At the r²SCAN+D3(BJ) level, TiPt2S2Se4 (Cm) shows a cell volume per atom of 20.8 A^3/atom. At the HSEsol level, antiperovskite Mn3SnN (remark: doubtful) shows a cell volume per atom of 15.7 A^3/atom. At the HSE06 level, Rb5CuO2Te (P4/mmm) shows a cell volume per atom of 33.1 A^3/atom. At the GFN1-xTB (tight binding) level, Ga7NAs6 (R3m) shows a cell volume per atom of 22.4 A^3/atom. At the r2SCAN level, LuCu4In (F-43m) (+3.6% biaxial strain in the (001) plane) shows a cell volume per atom of 15.6 A^3/atom. According to PBEsol, BaSrAuAs (F-43m) has a cell volume per atom of 28.4 A^3/atom. At the OFR2 level, ScTi5 (P-62m) shows a cell volume per atom of 18.0 A^3/atom. According to r2SCAN, CaSnN2 (I-42d) has a cell volume per atom of 15.8 A^3/atom. At the HSE06 level, Y2VIr3 (R-3m) shows a cell volume per atom of 17.6 A^3/atom. Measurements on unstrained CuSbS2 (Pnma) find a volume of 20.69 Å³/atom (diffraction). According to PET-OMat-S (machine-learned potential), chalcostibite CuSbS2 (+2.4% uniaxial strain along [100]) has a cell volume per atom of 21.5 A^3/atom. At the PBEsol level, Ca2PtAu (Fm-3m) shows a cell volume per atom of 21.5 A^3/atom. At the PBEsol level, NaAgAsCl6 (C2) shows a cell volume per atom of 25.2 A^3/atom. At the MACE-MPA-0 (machine-learned potential) level, TaVGe (P4/nmm) shows a cell volume per atom of 15.2 A^3/atom. At the HISS level, Pb2AlTaO6 (Pmm2) shows a cell volume per atom of 12.1 A^3/atom. According to r2SCAN, Mn4HgSTe4 (R3m) (remark: not the ground state) has a cell volume per atom of 30.8 A^3/atom. According to PET-OMat-S (machine-learned potential), MgHg2ZnTe4 (P-4m2) has a cell volume per atom of 34.3 A^3/atom. According to r2SCAN, RuPt2 (C2/m) has a cell volume per atom of 14.7 A^3/atom. At the BLYP level, ScPdAg4 (F-43m) shows a cell volume per atom of 19.9 A^3/atom. According to r²SCAN+D3(BJ), Mg2In2Se3Te2 (P-3m1) has a cell volume per atom of 28.2 A^3/atom. At the r2SCAN level, Sr5MgS6 (C2/m) (+2.4% uniaxial strain along [010]) shows a cell volume per atom of 26.3 A^3/atom. According to vdW-DF2, ZrMo2N (P4/nmm) has a cell volume per atom of 15.0 A^3/atom. At the r2SCAN level, RuZn2Al6 (P-62m) shows a cell volume per atom of 15.1 A^3/atom. At the r2SCAN level, ZnAlAsSe (R3m) (-1% biaxial strain in the (0001) plane) shows a cell volume per atom of 22.4 A^3/atom. According to SevenNet-l3i5 (machine-learned potential), BeZnB (F-43m) has a cell volume per atom of 10.6 A^3/atom.